Nb2As2P (space group Cm, #8)
functional: rMS-RPBEl
density of states within about 0.2 eV of the Fermi energy: 0.619 states/eV per atom

HfN (space group P63/mmc)
functional: r²SCAN
density of states within about 0.2 eV of the Fermi energy: 0.252 states/eV per atom

HfZrNi2Au2Al2 (space group P3m1)
functional: r²SCAN
density of states within about 0.2 eV of the Fermi energy: 0.452 states/eV per atom

In2AuIrMg4 (space group P-6m2, #187)
functional: HSE06
density of states within about 0.2 eV of the Fermi energy: 0.299 states/eV per atom
G_VRH: 33.73 GPa
Hill Young's modulus EH: 88.89 GPa
elastic stiffness constant C11: 148.4 GPa
elastic stiffness constant C12: 87.73 GPa
elastic stiffness constant C13: 34.20 GPa

CuCoTi2 (space group P4/mmm, #123), on the lattice of Ti2CoAu
functional: optB88-vdW
density of states within about 0.2 eV of the Fermi energy: 1.369 states/eV per atom
average vF: 2.162 10⁵ m/s
spin polarization near the Fermi level: 22.35 %
maximum spin magnetic moment on a single atom: 0.604 Bohr magnetons

CoSi2 (space group C2/m, #12), on the lattice of CoGe2
functional: HSE06
density of states within about 0.2 eV of the Fermi energy: 0.322 states/eV per atom

Mn2N (space group P63/mmc, #194)
functional: r²SCAN
density of states within about 0.2 eV of the Fermi energy: 0.822 states/eV per atom
G_VRH: 202.8 GPa
Hill Young's modulus EH: 509.1 GPa
elastic stiffness constant C11: 610.2 GPa
elastic stiffness constant C12: 169.7 GPa
elastic stiffness constant C13: 212.6 GPa

MnSiN2 (space group P63/mmc, #194), on the lattice of MnCN2
functional: HSE06
density of states within about 0.2 eV of the Fermi energy: 0.236 states/eV per atom
maximum spin magnetic moment on a single atom: 3.998 Bohr magnetons

rock-salt InAs (space group Fm-3m, #225), on the lattice of InP
functional: r2SCAN+rVV10
density of states within about 0.2 eV of the Fermi energy: 0.465 states/eV per atom
average vF: 8.630 10⁵ m/s

TiCoPtAl (space group Pmma)
functional: PBEsol
density of states within about 0.2 eV of the Fermi energy: 0.651 states/eV per atom

Al2Pt2Lu (space group P4/nmm, #129)
functional: SG4
density of states within about 0.2 eV of the Fermi energy: 0.446 states/eV per atom

Al3Cu3Ni (space group R3m, #160)
functional: LDA
density of states within about 0.2 eV of the Fermi energy: 0.400 states/eV per atom

fct PtCo, -2.25% biaxial strain in the (001) plane
functional: HSE06
density of states within about 0.2 eV of the Fermi energy: 0.390 states/eV per atom
spin polarization near the Fermi level: -44.43 %
maximum spin magnetic moment on a single atom: 2.283 Bohr magnetons
expt.: PtCo (P4/mmm): ordered moment 1.7 μB (for Co, on a powder)

CoTa7 (space group Im-3m, #229)
functional: optB86b-vdW
density of states within about 0.2 eV of the Fermi energy: 1.107 states/eV per atom

W2Hf2N3 (space group Imm2, #44), -3% biaxial strain in the (010) plane
functional: LAK
density of states within about 0.2 eV of the Fermi energy: 0.424 states/eV per atom

BiZn2Rh3 (space group P-3m1, #164)
functional: HSE06
density of states within about 0.2 eV of the Fermi energy: 0.323 states/eV per atom

AgF2 (space group Cmce, #64), +1.5% biaxial strain in the (010) plane
functional: optB88-vdW
density of states within about 0.2 eV of the Fermi energy: 0.552 states/eV per atom

InAu6Sb (space group Pmm2, #25), +1.5% uniaxial strain along [100]
functional: HSE06
remark: doubtful: the k-mesh, or the interpolation on it, may be too coarse
density of states within about 0.2 eV of the Fermi energy: 0.255 states/eV per atom

CoFeSe3 (space group Cmc21, #36)
functional: PBEsol
density of states within about 0.2 eV of the Fermi energy: 0.485 states/eV per atom

In5Pt2Zr (space group I4/mmm, #139)
functional: PBEsol
density of states within about 0.2 eV of the Fermi energy: 0.306 states/eV per atom

Ir3Ag2Co2 (space group Cm, #8), +1.6% biaxial strain in the (001) plane
functional: PBEsol
density of states within about 0.2 eV of the Fermi energy: 1.152 states/eV per atom
spin polarization near the Fermi level: -16.95 %
maximum spin magnetic moment on a single atom: 1.723 Bohr magnetons
elastic strain energy: 5.399 meV/atom
avg. in-plane stress (+ = tension): 3.690 GPa

AgAu5Sb (space group P4/mmm, #123), -4.5% biaxial strain in the (100) plane
functional: HSE06
density of states within about 0.2 eV of the Fermi energy: 0.283 states/eV per atom

Cs2RhCl2Br4 (space group I4/mmm)
functional: BLYP
density of states within about 0.2 eV of the Fermi energy: 1.057 states/eV per atom
spin polarization near the Fermi level: -46.26 %
maximum spin magnetic moment on a single atom: 0.385 Bohr magnetons

Ca2Ni2O5 (space group P4/mmm), +3.6% biaxial strain in the (110) plane
functional: LDA
density of states within about 0.2 eV of the Fermi energy: 0.696 states/eV per atom